Computed values

crystal; space group; system; method; remark; V/N [Å³ per atom]; measured
MgZnSe2; P3m1; +1.5% uniaxial strain along [11-20]; PBE; -; 25; -
zinc-blende zirconium(IV) carbide; F-43m; -; PET-MAD-S 1.6 (machine-learned potential); -; 16; ZrC (Fm-3m): volume 12.98 Å³/atom (298 K, diffraction)
InGaSb2; P3m1; at 3 GPa; r²SCAN+D3(BJ); -; 30; -
thallium lead triiodide; Pm-3m; -; rSCAN; -; 49; TlPbI3 (Cmcm): volume 40.81 Å³/atom (diffraction)
W2S3Se; Pmm2; -; GFN1-xTB (tight binding); doubtful: it relaxed to a cell whose proportions differ from the given one's by over 8%; 17; -
MoIrCoNi; Pmmm; -; TPSS; -; 13; -
Ba2TiSnO6; P4/mmm; -0.75% biaxial strain in the (001) plane; PET-OMat-S (machine-learned potential); -; 14; -
GeSc3SbSe7; P3m1; -; rVV10; -; 25; -
K2CdF2I2; P4/mmm; -; SevenNet-l3i5+D3(BJ) (machine-learned potential); -; 30; -
platinum monosilicide; Pm-3m; at 1.5 GPa; MACE-MPA-0 (machine-learned potential); -; 14; PtSi (Pnma) at ambient pressure: volume 14.95 Å³/atom (diffraction)
HfSnO4; P-4m2; -; CHGNet 0.3.0 (machine-learned potential); -; 12; -
Ti3C2; P6_3/mmc; at 8 GPa; PBEsol; -; 11; -
Zr3ZnN; Cmcm; -; PBE; -; 17; -
AgSbV2O6; R3; -; optB88-vdW; -; 13; -
tetragonal lead titanium oxide; P4mm; -; r²SCAN+rVV10+SOC; -; 13; volume 12.66 Å³/atom (90 K, diffraction)
Mn7HgO12; R-3; -; PBE+U; -; 11; -